Computed values

In experiments on O3 Sr1 Zr1 (Pnma), the volume is 13.79 Å³/atom (diffraction).
Q: What does PET-OMAD-S (machine-learned potential) give for O3 Sr1 Zr1 (space group Cmcm, orthorhombic)?
A: The volume is 13.7 Å³ per atom.

Q: What does r²SCAN+D3(BJ)-ATM give for Mg4La4BiP3O2 (space group Amm2)?
A: The density of states within about 0.4 eV of the Fermi level is 0.449 states/eV per atom.

Q: What does PBEsol give for Cu1 Ge1 Pd2 (space group Pmmn, orthorhombic) (in the unit cell of Pd2CuSn)?
A: The density of states within about 0.4 eV of the Fermi level is 0.473 states/eV per atom.

Q: What does rev-vdW-DF2 give for AuS (space group P21/c)?
A: The shear modulus (Hill average) is 19.10 GPa, the Young's modulus (Hill average) is 50.95 GPa, the Poisson's ratio (Hill average) is 0.334, the longitudinal speed of sound in a polycrystal is 2.867 km/s and the transverse speed of sound in a polycrystal is 1.432 km/s.

Task: estimate the r2SCAN result for Ir1 O6 Sr3 (space group Fm-3m, cubic).
Answer: magnetic moment 0.30 μB per atom

When unstrained Fe (Im-3m) is measured, the ordered moment is 2.2 μB (for Fe, polarized neutron diffraction). When unstrained Fe (bcc, Im-3m) is measured, the magnetic anisotropy constant is 0.048 MJ/m³ (300 K).
Q: What does LDA give for bcc Fe ((110) biaxial strain, ε = +2%)?
A: The density of states within about 0.2 eV of the Fermi level is 0.986 states/eV per atom, the mean Fermi velocity is 4.156 10⁵ m/s, the spin polarisation near the Fermi level is 39.28 %, the largest spin moment on one atom is 2.045 μB, the magnetocrystalline anisotropy (positive for an easy axis) is -0.020 meV/atom and the magnetocrystalline anisotropy per volume (positive for an easy axis) is -0.294 MJ/m³.

Task: estimate the LDA (VWN) result for SrCaRu2O6 (space group P4/mmm) (on the lattice of SrCaSn2O6).
Answer: magnetic moment 0.38 μB per atom

Q: What does LDA give for GeSiC (space group Ima2) (at 3 GPa)?
A: The density of states within about 0.2 eV of the Fermi level is 0.385 states/eV per atom.

Task: estimate the HSE06 result for Al2Ga3N3As2 (space group C2) (+3% biaxial strain in the (001) plane, other dimensions held) (remark: doubtful).
Answer: hole mass (harmonic mean over directions) 0.375 m_e

Task: estimate the PBEsol result for Co1 F4 Ge1 (space group C2/c, monoclinic) (at a pressure of 3 GPa).
Answer: largest spin moment on one atom 2.579 μB

Task: estimate the r2SCAN result for Cr1 Ru2 (space group C2/m, monoclinic) (biaxially strained by +2.4% in the (001) plane, cell otherwise fixed).
Answer: mean distance to the nearest neighbour 2.576 Å, shortest distance from Ru to its first shell of neighbours 2.568 Å and longest distance from Ru to its first shell of neighbours 2.761 Å

Q: What does r2SCAN give for As4 Ge1 Si1 Zn2 (space group I-42m, tetragonal)?
A: The lattice constant a is 5.566 Å, the lattice constant c is 11.36 Å, the density is 5.014 g/cm³ and the mean distance to the nearest neighbour is 2.408 Å.

Task: estimate the TPSS result for Co4 Cu3 Ni5 (space group Pmm2, orthorhombic) (remark: doubtful: it includes the strain energy of another functional's geometry).
Answer: formation energy 0.09 eV per atom

Q: What does r2SCAN give for Cd1 Pb4 Te5 (space group C2/m, monoclinic) (at a pressure of 1.5 GPa)?
A: The calculated band gap is 0.49 eV.

Q: What does rVV10 give for Cu1 Fe4 V5 (space group P4/mmm, tetragonal)?
A: The calculated band gap is 0.00 eV.

Task: estimate the r2SCAN result for C1 Co2 Sc1 (space group P6222, hexagonal) (at a pressure of 10 GPa).
Answer: lattice constant a 4.643 Å, lattice constant c 6.929 Å, density 6.733 g/cm³, mean distance to the nearest neighbour 2.025 Å, shortest distance from C to its first shell of neighbours 1.836 Å and longest distance from C to its first shell of neighbours 1.836 Å